| crystal | space group | case | theory | atomic volume [A^3/atom] | lab value |
|---|---|---|---|---|---|
| orthorhombic zirconium(IV) sulfide (ZrS$_2$) | Pca2$_1$ | - | DFT (PBEsol) | 19 | - |
| trigonal Mg$_2$ZnO$_3$ | P-3m1 | - | SevenNet-l3i5 (machine-learned potential) | 12 | - |
| magnesium metasilicate perovskite | - | +0.75% uniaxial strain along [100] | rigid-ion Morse (force field) | 9 | unstrained MgSiO3 (Pnma): volume 8.13 Å³/atom (diffraction) |
| rhombohedral Sn$_3$SSe$_5$ | R3 | -0.75% biaxial strain in the (0001) plane | PBE+D3(BJ) | 25 | - |
| rhombohedral PbZnTe$_2$ | R-3m | at 3 GPa | PET-OMat-S (machine-learned potential) | 28 | - |
| Ga4TeSe2S | P3m1 | - | SevenNet-l3i5+D3(BJ) (machine-learned potential) | 25 | - |
| trigonal Hf$_2$Pt$_2$SSe$_7$ | P3m1 | -0.75% biaxial strain in the (0001) plane | PBE+D3(BJ) | 22 | - |
| AlB3N4 | Pmm2 | at 4.5 GPa | PET-OMAD-S+D3(BJ) (machine-learned potential) | 9 | - |
| orthorhombic Li$_3$NbS$_2$Te$_2$ | Cmm2 | - | DFT (PBEsol) | 26 | - |
| monoclinic Cu$_4$SnSiO$_8$ | P2/m | - | PET-OMat-S (machine-learned potential) | 11 | - |
| Fe3CoNi2 | Pmmm | at 7.5 GPa | CHGNet 0.3.0 (machine-learned potential) | 10 | - |
| monoclinic TiTa$_2$Nb$_2$N$_5$ | C2/m | -0.5% biaxial strain in the (001) plane | DFT (PBE) | 11 | - |